Simulation summary

Task: estimate the rVV10 result for cubic barium zirconium oxide (space group Pm-3m, no. 221).
Answer: shear modulus of a randomly oriented polycrystal 93.3 GPa, isotropic Young's modulus 232 GPa, isotropic Poisson's ratio 0.246, elastic modulus C11 297 GPa, elastic modulus C12 80.4 GPa and elastic modulus C13 80.4 GPa
As measured, it has a shear modulus of 103 GPa, a Young's modulus of 240.5 GPa (polycrystal, 96% dense, 298 K) and a Poisson's ratio of 0.31.